DFT results

DFT-PBEsol run on Er2TeS [R-3m] finished: mean Fermi speed = 0.589 10⁵ m/s, spin polarisation near the Fermi level = -91.86 %, maximum site-projected spin moment = 2.349 Bohr magnetons
DFT-r2SCAN run on L12 Mn3Ge [Pm-3m], +1.6% biaxial strain in the (111) plane, other dimensions held finished: mean Fermi speed = 3.057 10⁵ m/s, maximum site-projected spin moment = 3.257 Bohr magnetons, E_strain = 6.427 meV/atom, mean in-plane normal stress in the tension-positive convention = 4.274 GPa [expt.: unstrained Mn3Ge (Pm-3m): ordered moment = 0.87 μB (powder, for Mn, saturation magnetisation per Mn)]